First-principles data

Crystal	Space group	Case	Functional	Remark	Result	experiment
Y2InAlN4	P3m1	-	PBEsol	doubtful	static dielectric constant κ 13.5	-
tetragonal silicon(IV) sulfide	-	+1.6% biaxial strain in (001), no Poisson relaxation	PBE	without LO-TO splitting	highest phonon wavenumber at q = 0 (without LO–TO splitting) 520 1/cm	unstrained SiS2 (bulk chain structure of edge-sharing tetrahedra, Ibam): highest zone-centre phonon = 630 cm⁻¹ (Raman)
cubic tripotassium antimonide	-	external pressure of 2 GPa	LDA	-	electron band mass 0.15 mₑ	-
tritin tetranitride	P6_3	-	PBEsol	-	energy relative to the P31c phase -3.04 meV atom⁻¹	-
SnSi3O8	C2	-	PBEsol	-	volumetric mass density 2.929 g/cc; average nearest-neighbor distance ⟨d_NN⟩ 1.651 angstrom; length of lattice vector a 7.219 angstrom; b 7.182 angstrom; unit-cell edge length c 7.238 angstrom; conventional unit cell angle β 90.41 °	-
SnSi2Ge3	Imm2	-2.4% (001) biaxial strain	PBE	-	energy difference ΔE with respect to the unstrained lattice 11.06 meV atom⁻¹; avg. in-plane stress (+ = tension) -3.130 GPa	-
Al4P3As	Amm2	-2.4% (001) biaxial strain	PET-OMat-S (machine-learned potential)	-	lowest zone-center optical phonon frequency (negative if imaginary) 70.95 1/cm	-
cristobalite-type boron arsenate	I-4	+3% strain along [110], no Poisson relaxation	PET-OMAD-S+D3(BJ) (machine-learned potential)	without LO-TO splitting	highest phonon wavenumber at q = 0 (without LO–TO splitting) 919 1/cm	-